Simulation summary

Crystal & Symmetry & Case & Method & Remark & Calculated direct band gap [eV] & expt. \\
\hline
GaAlSb2 & R3m & - & LDA & - & 0.192 & - \\
VInC2 & R3m & +4.5% biaxial strain in the (11-20) plane & PBEsol & - & 0.910 & - \\
Zr2LaKO6 & Amm2 & - & r2SCAN & - & 4.077 & - \\
NbTaO5 & C2/m & +2% uniaxial strain along [010], other dimensions held & PBE & - & 1.913 & - \\
Hf2SSe3 & P-3m1 & - & HSE06@PBE & - & 2.134 & Hf2SSe3 (alloy, P-3m1): band gap 1.35 eV (300 K, optical absorption edge) \\
Al2GaInSb4 & P3m1 & -2% biaxial strain in the (0001) plane & HSE06 & - & 0.696 & - \\
AlGa3N4 & P3m1 & -2.4% biaxial strain in the (10-10) plane & PBE+D3(BJ) & - & 2.616 & AlGa3N4 (alloy, P63mc): band gap 3.95 eV (film, 106 nm, 300 K, spectroscopic ellipsometry) \\
theta-Al2O3 & C2/m & - & HSEsol & - & 6.463 & Al2O3 (α, R-3c): band gap 8.8 eV (direct) \\
tetragonal sodium niobate & P4/mbm & +1% biaxial strain in the (100) plane & WC & - & 1.919 & unstrained NaNbO3 (Pbcm): smallest direct gap 4.45 eV (295 K, spectroscopic ellipsometry) \\
zinc oxide & - & -2.4% biaxial strain in the (0001) plane & r2SCAN & - & 1.204 & unstrained ZnO (P63mc): band gap 3.2 eV (bulk) \\
fluorite-type strontium fluoride & - & - & HSE06@PBE & - & 8.897 & - \\
rock-salt LaN & Fm-3m & - & MS2 & doubtful: the gap is so narrow that the bands may be crossed or inverted & 0.055 & - \\
Li2TaNbO6 & R3 & +1% biaxial strain in the (0001) plane & RPBE & - & 4.123 & - \\
ZrSiN2O & Cc & - & LDA & doubtful & 3.361 & - \\
NaSb2NbO6 & P4mm & at 2 GPa & PBE+D3(BJ) & - & 1.281 & - \\
silica & P6_222 & - & r2SCAN & - & 6.150 & SiO2 (P42/mnm): optical gap 8.75 eV (single crystal, 290 K, optical absorption threshold) \\
lanthanum yttrium oxide & P3m1 & - & HSE06 & - & 6.045 & - \\
NbTaK2O6 & P4/mmm & - & SCAN & - & 2.360 & - \\
B2AlN3 & P3m1 & - & LDA & - & 4.189 & - \\
Ba3ZrHf2O9 & P4/mmm & +3% uniaxial strain along [001] & HSE06@PBE & - & 5.362 & - \\
ScSbSeTe2 & P2_1/m & -3% biaxial strain in the (001) plane & r2SCAN+D3(BJ) & - & 1.040 & - \\
Ag7InO4 & R-3m & - & PBE+U & - & 0.777 & - \\
In2Ca3As4 & Pnnm & -3% biaxial strain in the (010) plane & HSEsol & - & 0.930 & - \\
Al2AsSb & R3m & +2% biaxial strain in the (11-20) plane, other dimensions held & HSE06@PBE & - & 0.705 & - \\